Calculated properties

Q: What does r²SCAN give for D022 Al₃Nb [I4/mmm]?
A: The lattice constant a is 3.834 Å and the lattice constant c is 8.577 Å.
In the lab, it shows a = 3.845, c = 8.601 Å (diffraction).

Q: What does GGA-PBEsol give for the (100) surface of MoRh4Pt4 [I4/mmm] (16.3 Å film)?
A: The surface energy is 2.72 J/m².

Task: estimate the optB88-vdW result for a (112̄0)-oriented surface of CdYCsBr₆ [P312] (7.2 Å film).
Answer: electron affinity 3.61 eV

Task: estimate the GGA-PBEsol result for Sc substituting for Cu in chalcopyrite CuGaS2 [I-42d] (1 in 10) (remark: doubtful).
Answer: substitution energy 0.14 eV

Q: What does r2SCAN+rVV10 give for iron replacing platinum (FePt) (site 1 of 5) in AuPt₁₂Sb₃ [P4/mmm] (1 in 24) (remark: doubtful: it includes the strain energy of another functional's geometry)?
A: The substitution energy is -0.50 eV.

Q: What does GGA-PBEsol give for Sn₂NiAuPd [P3m1]?
A: The volume is 17.9 Å³ per atom.

Task: estimate the GGA-PBEsol result for NiCoTa [I4mm].
Answer: bulk modulus 235 GPa

Q: What does HSE give for a (1 1 1)-oriented surface of L12 Mn₃Sb (6.5 Å film)?
A: The density of states within about 0.2 eV of the Fermi level is 0.390 states/eV per atom, the spin polarisation near the Fermi level is -33.90 % and the largest spin moment on one atom is 4.141 μB.

Q: What does HSE give for a (1 0 0)-oriented surface of Al₆PAs₅ [C2] (17.9 Å film)?
A: The electron affinity is 4.25 eV.

Q: What does PBEsol+DMFT give for a (1 0 0)-oriented surface of MoTa₂Si₂ [P4/mbm] (6.5 Å film)?
A: The largest lasting moment of a d shell in the paramagnet is 0.000 μB and the largest instantaneous moment of a d shell is 1.761 μB.

Task: estimate the GGA-PBEsol result for ordered Ba₂Zn₀.₅Hg₀.₅As₀.₅P₁.₅ [P1].
Answer: volume 29.3 Å³ per atom

Task: estimate the r²SCAN result for the (100) surface of SiSn [Pmna] (8.3 Å film, hydrogen-capped).
Answer: distance between the film's outermost nuclei other than H 6.630 Å and shortest distance between two atoms other than H 2.356 Å

Task: estimate the GGA-PBEsol result for a neutral indium-site vacancy (VIn) in a sheet of InSb₂Se (36-atom cell).
Answer: height between the outermost atoms 5.334 Å, mean outward shift of the defect site's first shell of neighbours -0.529 Å and largest shift of a host atom 0.596 Å

Q: What does r²SCAN give for tantalum replacing yttrium (TaY) (14-fold site) in Ir₃Y₅ [P6₃/mcm] (1 in 20)?
A: The lattice constant a is 8.272 Å, the lattice constant c is 6.233 Å, the mean distance from the doped site to its 14 nearest neighbours is 3.098 Å and the change in volume per atom is -1.240 %.

Q: What does r2SCAN+rVV10 give for Ga₁₃Mg₃ [Amm2]?
A: The density of states within about 0.4 eV of the Fermi level is 0.338 states/eV per atom.

Task: estimate the HSE result for a (0 1 0)-oriented surface of Nb₂Cu₃O₈ [P1̄] (4.8 Å film) (remark: not the ground state).
Answer: calculated band gap 3.34 eV
Experimentally, Nb2Cu3O8 (P-1) has a band gap of 2.5 eV (film, 145 nm, 295 K, UV-vis absorption edge).